Task: estimate the optB88-vdW result for MoWTe$_4$ (space group C2/m).
Answer: energy of formation -0.09 eV/atom

Task: estimate the DFT-PBEsol result for Sn substituting for Ga (site 2 of 2) in Sc2InGa2N5 (space group R3m) (1 in 8).
Answer: substitution energy 1.72 eV

Q: What does DFT-PBE give for Zn$_2$Cd$_3$SeTe$_4$ (space group F222) (remark: doubtful: it relaxed to a cell whose proportions differ from the given one's by over 8%)?
A: The volume is 32.2 Å³/atom.

Task: estimate the DFT-PBEsol result for MgGaInO$_4$ (space group R3m).
Answer: volume 11.7 Å³/atom

In experiments on WS2 (R3m), the ionisation energy is 5.74 eV (film, 1 layer).
Task: estimate the r²SCAN+D3(BJ) result for a sheet of 3R-WS2 (space group R3m) (2 layers) (remark: doubtful).
Answer: ionization energy 5.48 eV

Q: What does PBE+D3(BJ) give for neutral F at an interstitial site in MoWS$_2$Se$_2$ (space group P-6m2) (24 atoms per supercell)?
A: The largest shift of a host atom is 0.196 Å.

Task: estimate the HSE06@PBE result for a sheet of BiSbSTe2 (space group R3m) (1 layer).
Answer: calculated band gap 1.24 eV

Task: estimate the DFT-PBE result for FeMo$_2$(001) surface (space group Fmmm) (d$_{slab}$ = 19.3 Å).
Answer: density of states within about 0.2 eV of the Fermi level 0.835 states/eV per atom, spin polarisation near the Fermi level 3.70 % and largest spin moment on one atom 2.366 μB

Task: estimate the DFT-PBEsol result for a film with its surfaces parallel to the (10-10) planes of Ga$_2$Ca (thickness of about 8 Å, with substitution of the outermost Ga by Al).
Answer: mean distance to the nearest neighbour 2.811 Å, height between the outermost atoms 6.726 Å and distance from a replaced site to the nearest atom of the rest of the film 2.706 Å

Q: What does DFT-r2SCAN give for Sn$_2$SSe$_3$ (space group P2$_1$/m) (remark: doubtful: it includes the strain energy of another functional's geometry)?
A: The energy of formation is -0.44 eV/atom.

Q: What does DFT-PBEsol give for the (110) surface of MgCdTe2 (space group I-42d) (6.9 Å film)?
A: The electron affinity is 3.60 eV.

Q: What does DFT-PBEsol give for GaIn$_3$AsP$_3$ (space group Pm)?
A: The transverse speed of sound in a polycrystal is 2.631 km/s and the elastic Debye temperature is 299.9 K.

Task: estimate the TPSS result for Sn$_2$SiGeO$_8$ (space group Imm2) (remark: doubtful: it includes the strain energy of another functional's geometry).
Answer: energy of formation -1.89 eV/atom

Task: estimate the HSE06@PBE result for MoWO$_6$ (space group P4mm).
Answer: calculated widest gap near the Fermi level 1.805 eV and calculated gap between filled and empty levels 1.805 eV

Task: estimate the PBE+D3(BJ) result for W2ZrMoTe8 (space group Pm).
Answer: volume 25.0 Å³/atom

Task: estimate the RPBE result for a substitutional Bi impurity at the Te site (site 1 of 3) in a sheet of Sb$_4$S$_3$Te$_3$ (sublattice concentration 1/6) (remark: doubtful: it includes the strain energy of another functional's geometry).
Answer: substitution energy 1.28 eV

Q: What does DFT-PBE give for a substitutional Ge impurity at the Sn site (next to 2 Co and 4 Fe) in Sn$_3$Co$_2$Fe (space group Pmma) (16.7% Ge doping)?
A: The lattice constant a is 5.221 Å, the lattice constant b is 4.193 Å, the lattice constant c is 9.198 Å, the mean distance from the doped site to its 6 nearest neighbours is 2.542 Å and the change in volume per atom is -3.447 %.

Task: estimate the r²SCAN+D3(BJ) result for an isolated sheet of Ga$_4$Se$_3$S (space group Cm) (2 ML).
Answer: hole mass (harmonic mean over directions) 3.302 m_e

Q: What does revPBE give for ZnCd$_3$Mg$_2$O$_6$ (space group C2/m)?
A: The volume is 12.0 Å³/atom.

Q: What does DFT-PBE give for PtZnAs$_2$(11-20) surface (space group R3m) (d$_{slab}$ = 4.1 Å)?
A: The ionization energy is 4.85 eV.

Task: estimate the DFT-PBEsol result for Sn2CGe (space group P63mc).
Answer: elastic Debye temperature 270.7 K

Measurements on bulk MgO (Fm-3m) find a band gap of 7.7 eV (approximate).
Task: estimate the DFT (LDA) result for h-MgO(10-10) surface (space group P6$_3$/mmc) (d$_{slab}$ = 15.1 Å).
Answer: calculated band gap 3.08 eV

Q: What does DFT-PBE give for NbTaSe$_8$(100) surface (space group P422) (d$_{slab}$ = 11.8 Å) (remark: doubtful: it includes the strain energy of another functional's geometry)?
A: The surface energy is 0.05 J/m2.

Experiment gives In2HgTe4 (I-4) a volume of 33.81 Å³/atom (diffraction).
Q: What does MACE-MPA-0+D3(BJ) (machine-learned potential) give for In$_2$HgTe$_4$ (space group C2)?
A: The volume is 34.8 Å³/atom.